Computed values

## TiS2, isolated sheet, at the lattice parameters of TiSe2
DFT (PBEsol) results
remark: without LO-TO splitting
highest optical phonon frequency at Γ: 357 cm-1

## LaF3 (space group Pnma), +1% uniaxial strain along [100], other dimensions held
DFT (PBE) results
remark: without LO-TO splitting
highest optical phonon frequency at Γ: 426 cm-1

## FePtNi2 (space group C2/m)
EAM (force field) results
remark: without LO-TO splitting
highest optical phonon frequency at Γ: 290 cm-1

## ZrN (space group P63/mmc)
PET-MAD-S 1.6 (machine-learned potential) results
remark: without LO-TO splitting
highest optical phonon frequency at Γ: 629 cm-1

## ordered Cd0.5Zn0.5Te (space group P3m1)
Stillinger-Weber (force field) results
remark: without LO-TO splitting
highest optical phonon frequency at Γ: 265 cm-1

## α-quartz SiO2
WC results
remark: without LO-TO splitting
highest optical phonon frequency at Γ: 1093 cm-1
experiment: highest zone-centre phonon = 1157 cm⁻¹ (1.5 K, infrared reflectivity fit)

## Mo3HfN4 (space group P2/m)
DFT (PBE) results
remark: without LO-TO splitting
highest optical phonon frequency at Γ: 596 cm-1

## V2Al3As3 (space group R32)
PET-OMat-S (machine-learned potential) results
remark: without LO-TO splitting
highest optical phonon frequency at Γ: 381 cm-1

## B1 CaO
DFT (PBEsol) results
remark: without LO-TO splitting
highest optical phonon frequency at Γ: 274 cm-1
experiment: highest zone-centre phonon = 295 cm⁻¹ (infrared dielectric response)

## Te-I
PET-MAD-S 1.6 (machine-learned potential) results
remark: without LO-TO splitting
highest optical phonon frequency at Γ: 137 cm-1
experiment: highest zone-centre phonon = 141.2 cm⁻¹ (powder, Raman)

## tetragonal InLiO2, under biaxial strain of +3.6% in the (100) plane
DFT (PBEsol) results
remark: without LO-TO splitting
highest optical phonon frequency at Γ: 612 cm-1

## sellaite (MgF2), uniaxially strained by -4.5% along [100]
DFT (PBEsol) results
remark: without LO-TO splitting
highest optical phonon frequency at Γ: 516 cm-1
experiment: unstrained MgF2 (rutile, P42/mnm): highest zone-centre phonon = 511.2 cm⁻¹ (single crystal, 300 K, Raman spectroscopy)

## AlInScN3 (space group P3m1), under biaxial strain of -1% in the (0001) plane
DFT (PBEsol) results
remark: without LO-TO splitting
highest optical phonon frequency at Γ: 675 cm-1

## Al4In2NSb5 (space group P3m1)
PET-OMAD-S (machine-learned potential) results
remark: without LO-TO splitting
highest optical phonon frequency at Γ: 720 cm-1

## NiSi2 (space group Fm-3m)
DFT (PBE) results
remark: without LO-TO splitting
highest optical phonon frequency at Γ: 312 cm-1

## zinc-blende ZnS, (110) in-plane biaxial strain of +1.5%, no out-of-plane cell relaxation
DFT (PBEsol) results
remark: without LO-TO splitting
highest optical phonon frequency at Γ: 268 cm-1
experiment: unstrained ZnS (F-43m): highest zone-centre phonon = 277 cm⁻¹ (Raman scattering at room temperature)